Computed values

Task: estimate the DFT (r2SCAN) result for a (110) slab of orthorhombic Cu3TaSe2S2 [Cmm2].
Answer: surface energy σ 0.47 J m-2

Q: What does DFT (r2SCAN) give for orthorhombic Y-Ni-Ag compound YNiAg [Pmma]?
A: The atomic volume is 19.9 Å3/atom.

Q: What does DFT (r2SCAN) give for a (22-1) slab of monoclinic zinc titanium tin oxide Zn16Ti7SnO32 [C2/m] (remark: may be polar)?
A: The surface energy σ is 1.39 J m-2.

Task: estimate the r2SCAN+rVV10 result for monoclinic lithium rhenium bromide Li2ReBr6 [C2/m].
Answer: K_0 17 GPa

Q: What does DFT (r2SCAN) give for cubic Fe-Zn compound Fe3Zn [Pm-3m]?
A: The atomic volume is 12.1 Å3/atom.

Q: What does r2SCAN+U give for the neutral titanium vacancy (VTi) in rhombohedral magnesium manganese titanium oxide MgMnTi2O6 [R3]?
A: The change in net spin moment caused by a single vacancy is 0.00 μ_B.

Task: estimate the DFT (r2SCAN) result for BaTa4O6 [P4/mmm].
Answer: density 11.10 g/cm³, energy above the convex hull of competing phases 18 meV per atom, cohesive energy per atom 7.30 eV per atom and DOS(E_F) 0.17 per eV per atom

Q: What does DFT (r2SCAN) give for tetragonal hafnium aluminum silicide Hf4AlSi [I422]?
A: The density is 11.00 g/cm³, the energy above the convex hull of competing phases is 10 meV per atom, the cohesive energy per atom is 6.18 eV per atom and the DOS(E_F) is 0.62 per eV per atom.

Q: What does hybrid DFT (HSE06) give for Cd4SiSe6 [Cc]?
A: The atomic volume is 27.0 Å3/atom.
In experiments on Cd4SiSe6 (Cc), the volume is 25.83 Å³/atom (diffraction).

Q: What does the study of doping limits (r2SCAN, against HSE06's band edges) give for tetragonal silver magnesium tin sulfide Ag2MgSnS4 [I-42m]?
A: The E_C − E_F at the n-type doping limit is 0.423 eV and the p-type doping limit above the VBM is 0.32 eV.

Task: estimate the r2SCAN+rVV10 result for PrPO4 [P21/c].
Answer: formation energy per atom -3.31 eV per atom
In experiments on it, the formation enthalpy is -1983 kJ/mol, or -3.426 eV/atom (powder, 298 K, oxide melt solution calorimetry).

Task: estimate the DFT (r2SCAN) result for tetragonal lanthanum indium oxide La2InO2 [I4/mmm].
Answer: atomic volume 23.9 Å3/atom

Task: estimate the HSEsol result for tetragonal Mg16OTe8S7 [I-4].
Answer: formation energy per atom -1.31 eV per atom

Task: estimate the DD-r2SCANH with spin-orbit coupling result for AlGeO3 [P-31m].
Answer: smallest vertical gap relative to the band gap E_g, both from DD-r2SCANH 0.00 eV

Task: estimate the DFT (r2SCAN) result for hexagonal Sc4P3Te [P6_3/mmc].
Answer: magnetic moment per atom 0.00 Bohr magnetons per atom

Q: What does r2SCAN+rVV10 give for monoclinic sodium gallium phosphide NaGaP [C2/m]?
A: The magnetic moment per atom is 0.00 Bohr magnetons per atom.

Q: What does DFT (PBEsol) give for monoclinic CuGeSiP3 [Cm]?
A: The density is 3.89 g/cm³, the energy above the convex hull of competing phases is 7 meV per atom and the DOS(E_F) is 0.08 per eV per atom.

Q: What does PBE0 give for monoclinic lutetium cobalt tantalum oxide Lu12CoTa3O28 [C2] (remark: the magnetic order is undecided)?
A: The magnetic moment per atom is 0.05 Bohr magnetons per atom.

Task: estimate the r2SCAN+rVV10 result for hexagonal Ta2BS [P6_3/mmc].
Answer: shear modulus μ 133 GPa and Young's modulus 329 GPa

Task: estimate the PBE0 result for cubic In2SiF6 [Fm-3m].
Answer: atomic volume 17.8 Å3/atom

Task: estimate the DFT (PBEsol) result for cubic V-W compound VW3 [Fm-3m].
Answer: density 16.69 g/cm³, energy above the convex hull of competing phases -1 meV per atom and DOS(E_F) 0.43 per eV per atom

Q: What does DFT (r2SCAN) give for TmRuSi [Pnma]?
A: The formation energy per atom is -0.92 eV per atom.

Q: What does r2SCAN+rVV10, against HSE06's band edges give for a cobalt atom occupying a selenium lattice site (CoSe) in triclinic Te3SeO8 [P-1]?
A: The position of the defect's donor level below E_CBM is 2.93 eV, the E_A − E_V is 1.03 eV and the trap depth of the deepest defect level, relative to the nearest band edge is 1.95 eV.

Q: What does DFT (r2SCAN) give for monoclinic niobium tin carbide Nb15SnC8 [Cm]?
A: The theoretical E_g is 0.00 eV.